MgVO3 in P-1 / r²SCAN / mean atomic volume 10 Å^3/atom; vs measured: MgVO3 (Cmmm): volume = 13.88 Å³/atom (diffraction)
MgPa2O6 in Immm / r²SCAN / mean atomic volume 12 Å^3/atom
CuInTeS in I212121 / r²SCAN / mean atomic volume 26 Å^3/atom
Sc2SbTe in P6_3/mmc / r2SCAN+rVV10 / mean atomic volume 25 Å^3/atom
skutterudite Sn3Ir2Se3 in R-3 / r2SCAN+rVV10 / mean atomic volume 23 Å^3/atom
ZrW24Mo7 in Fm-3m / r²SCAN / mean atomic volume 16 Å^3/atom
Ba3Sc(CO3)F7 in Cmcm / HSE / mean atomic volume 16 Å^3/atom; vs measured: volume = 15.43 Å³/atom (diffraction)
BiMgO3 in R3 / r²SCAN / mean atomic volume 13 Å^3/atom
AgAl7W12O48 in P1, NSP calculation / r²SCAN / mean atomic volume 15 Å^3/atom
VNi27Si26 in Pm-3m, no spin / r²SCAN / mean atomic volume 11 Å^3/atom
LaRhCu in Pnma / r²SCAN / mean atomic volume 20 Å^3/atom
SmHf2Rh3 in P4/mmm / GGA-PBEsol / mean atomic volume 18 Å^3/atom
Sc2Ga in P6_3/mmc, NSP calculation / r²SCAN / mean atomic volume 20 Å^3/atom
HfTi4N6 in Cmcm / DFT-LDA / mean atomic volume 10 Å^3/atom
Ta in Im-3m, no spin / r²SCAN / mean atomic volume 18 Å^3/atom; vs measured: Ta (Im-3m): volume = 18.01 Å³/atom (diffraction)
ammonia borane in Cmc2_1 / r2SCAN+rVV10 / mean atomic volume 7 Å^3/atom; vs measured: NH3BH3 (Pmn21): volume = 8.22 Å³/atom (200 K, diffraction)
Ba3Ta2O7 in I4/mmm / r²SCAN / mean atomic volume 15 Å^3/atom
Lu2Cu2Sn in P4/mbm / r²SCAN / mean atomic volume 20 Å^3/atom
Y3Ru in Pnma / r²SCAN / mean atomic volume 27 Å^3/atom
Mo2In in P-3m1 / r²SCAN / mean atomic volume 17 Å^3/atom
BaAl2O(BO3)2 in R32 / r²SCAN / mean atomic volume 15 Å^3/atom
CdMo6Se8 in R-3 / r²SCAN / mean atomic volume 21 Å^3/atom
AgZnGaTe3 in Cc / r2SCAN+rVV10 / mean atomic volume 30 Å^3/atom
Sr5Mn5O13 in P4/m / r²SCAN / mean atomic volume 12 Å^3/atom; vs measured: volume = 12.29 Å³/atom (293 K, diffraction)
Sr2ZnMoO6 in P2_1/c / r²SCAN / mean atomic volume 12 Å^3/atom; vs measured: Sr2ZnMoO6 (I4/m): volume = 12.46 Å³/atom (diffraction)
Gd11BiAl20O48 in F222 / r²SCAN / mean atomic volume 11 Å^3/atom
gold / r²SCAN / mean atomic volume 18 Å^3/atom; vs measured: volume = 16.88 Å³/atom (293 K, diffraction)
Ti3Te2 in I4/mmm / optB86b-vdW / mean atomic volume 22 Å^3/atom
AlSb2Te2Br4 in P-1 / r2SCAN+rVV10 / mean atomic volume 33 Å^3/atom
BaPt5Si2 in Immm / r²SCAN / mean atomic volume 18 Å^3/atom
PbZrS3 in Pnma / HSE06+D3 / mean atomic volume 22 Å^3/atom; vs measured: volume = 23.63 Å³/atom (diffraction)
AgIn2SbTe2 in I-4m2 / r2SCAN+rVV10 / mean atomic volume 34 Å^3/atom